Computed values

According to r2SCAN+rVV10, rocksalt PbTe has a volume of 34.2 Å³ per atom. Experiment gives it a volume of 33.36 Å³/atom (120 K, diffraction). According to r2SCAN+D4, Li2Ag4Te3 (P-3m1) has a volume of 24.1 Å³ per atom. At the DFT (r2SCAN) level, PdSn2O6 (P42/mnm) shows a volume of 11.6 Å³ per atom. At the DFT (r2SCAN) level, tetragonal Mg5Ag2Sb4 (#121) shows a volume of 26.8 Å³ per atom. At the r2SCAN+rVV10 level, cubic La3Au3Bi4 (#220) shows a volume of 27.6 Å³ per atom. At the DFT (r2SCAN) level, tetragonal LiTiO2 (#115) shows a volume of 9.0 Å³ per atom. According to DFT (r2SCAN), triclinic Ba3GaN3HF (#2) has a volume of 18.3 Å³ per atom. According to r2SCAN+rVV10, GeSiTe3 (P-3) has a volume of 33.4 Å³ per atom. At the r2SCAN+rVV10 level, orthorhombic CsTaB2O6 (#31) shows a volume of 14.4 Å³ per atom. Measurements on CsTaB2O6 (Pmn21) find a volume of 14.41 Å³/atom (diffraction). At the DFT (r2SCAN) level, orthorhombic MoRe2B6 (#63) shows a volume of 9.2 Å³ per atom. At the hybrid DFT (HSE06) level, trigonal Zn4Ta2O9 (#165) shows a volume of 11.0 Å³ per atom. At the r2SCAN+rVV10 level, tetragonal BeZn2SnP2Te2 (#115) shows a volume of 23.7 Å³ per atom. At the r2SCAN+U level, Tl2VO3 (P21/m) shows a volume of 19.3 Å³ per atom. At the DFT (r2SCAN) level, layered perovskite La2Ag2Ti3O10 shows a volume of 12.5 Å³ per atom. Experiment gives it a volume of 12.43 Å³/atom (diffraction). At the r2SCAN+rVV10 level, ZnB2Se4 (Pc) shows a volume of 18.4 Å³ per atom. According to r2SCAN+rVV10, orthorhombic RaBaCe2As4 (#74) has a volume of 31.4 Å³ per atom.